DFT results

PBE run on Ru2TaV(110) slab in P4/mmm, #123, 4.1 Å thin film (remark: doubtful: it includes the strain energy of another functional's geometry) finished: surface energy = 2.5 J/m2
PBEsol run on HfVSe4 in P21/c, (001) surface, 6.0 Å film finished: magnetic moment = 0.2 μB/atom
r2SCAN run on InSn in Pm-3m, #221, Al_In, 1 of 16 replaced (remark: doubtful) finished: substitution energy = 0.2 eV
LDA run on ferroselite (FeSe2) finished: formation energy = -0.4 eV/atom [observed: formation enthalpy -108.7 kJ/mol (powder, 298.15 K, assessed thermochemical data)]
PW91 run on HfO6RuSr2 in I4/m, #87 finished: magnetic moment = 0.2 μB/atom
PBEsol run on As2GaIn2Sb(11-20) slab in P3m1, #156, 4.3 Å thin film finished: surface energy = 0.4 J/m2
optB88-vdW run on NbRu2Ti(110) slab in Fm-3m, #225, 8.7 Å thin film (remark: doubtful: it includes the strain energy of another functional's geometry) finished: surface energy = 2.3 J/m2
PBE run on Co2F8MnZn in Pm, #6 (remark: doubtful) finished: hole mass (harmonic mean over directions) = 4.996 m_e
MEAM (force field) run on B1 AlN(001) slab, 12.2 Å thin film finished: surface energy = 1.6 J/m2
HSE06@PBE run on α-cristobalite O2Si(001) slab, 10.6 Å thin film finished: calculated smallest direct gap = 5.629 eV [observed: bulk O2Si (P42/mnm): optical gap 8.75 eV (single crystal, 290 K, optical absorption threshold)]
PBEsol run on Mn2Sb in P4/nmm, (100) surface, 3.9 Å film (remark: not the ground state) finished: work function = 4.2 eV
r2SCAN run on rock-salt InN(001) slab in Fm-3m, #225, 7.0 Å thin film finished: density of states within about 0.2 eV of the Fermi level = 0.122 states/eV per atom
PBEsol run on CoPtNi in P3m1, (11-20) surface, 3.9 Å film finished: magnetic moment = 1.1 μB/atom
PBE+D3(BJ) run on As4I3P3 in Cm, #8, sheet, 1-layer slab finished: mean distance to the nearest neighbour = 2.550 Å, height between the outermost atoms = 6.058 Å, lattice constant a = 3.776 Å, lattice constant b = 8.646 Å
HSE06 run on ordered AlP0.4As0.6(11-20) slab in R3m, #160, 5.9 Å thin film finished: calculated band gap = 1.0 eV
PET-OMAD-S (machine-learned potential) run on face-centered cubic In, Ga_In, 1 of 27 replaced finished: substitution energy = 0.2 eV
PBEsol run on NiPdSi2 in P21/m, #11 finished: density of states within about 0.4 eV of the Fermi level = 0.324 states/eV per atom
MACE-MPA-0 (machine-learned potential) run on CdIn2O4 in I41/amd, #141, Sb_Cd, 1 of 4 replaced finished: substitution energy = 1.1 eV
r2SCAN run on monoclinic CoGe in C2/m, (110) surface, 7.1 Å film finished: density of states within about 0.2 eV of the Fermi level = 0.679 states/eV per atom
PBE run on BrMnS2Sb(010) slab in C2/m, #12, 7.6 Å thin film (remark: doubtful: it includes the strain energy of another functional's geometry) finished: surface energy = 0.3 J/m2
rev-vdW-DF2 run on ordered W0.5Mo0.5Te2 in P-6m2, #187 finished: shear modulus (Hill average) = 32.03 GPa, Young's modulus (Hill average) = 75.94 GPa, elastic constant C11 = 129.6 GPa, elastic constant C12 = 28.64 GPa
PBEsol run on Al2GaSb3(100) slab in Imm2, #44, 4.4 Å thin film finished: mean distance to the nearest neighbour = 2.615 Å, distance between the film's outermost nuclei = 2.768 Å, shortest distance between two atoms = 2.599 Å
HSE06 run on CdI2-type Br2Mg, sheet, 4L finished: electron affinity = 2.4 eV
r2SCAN run on CrMo3N4(10-10) slab in P-3m1, #164, 12.2 Å thin film (remark: doubtful: it includes the strain energy of another functional's geometry) finished: surface energy = 2.2 J/m2
optB88-vdW run on ordered Ga0.8Al0.2As(11-20) slab in R3m, #160, 6.1 Å thin film finished: electron affinity = 4.7 eV
LDA run on InS in C2/m, sheet, 1 layer finished: ionization potential = 5.9 eV
MACE-MPA-0 (machine-learned potential) run on Hf3O4S2Te2Zr in P1, #1 finished: bulk modulus = 113 GPa
LAK run on B1 FNa, Li_Na, 1 of 16 replaced (remark: doubtful: it includes the strain energy of another functional's geometry) finished: substitution energy = -0.2 eV
r2SCAN run on AgSc, (110) film, thickness ≈ 7 Å finished: work function = 3.6 eV
r2SCAN run on CsCl-type BrCs, Te_Br, 1 of 16 replaced finished: net spin moment of the cell = 1 μB, largest spin moment on one atom = 0.439 μB
HSE03 run on IrRuSe4 in P21/c finished: calculated band gap = 0.0 eV
PBE0@PBE run on zircon (O4SiZr), (100) facet, 9.9 Å thin film finished: ionization potential = 9.1 eV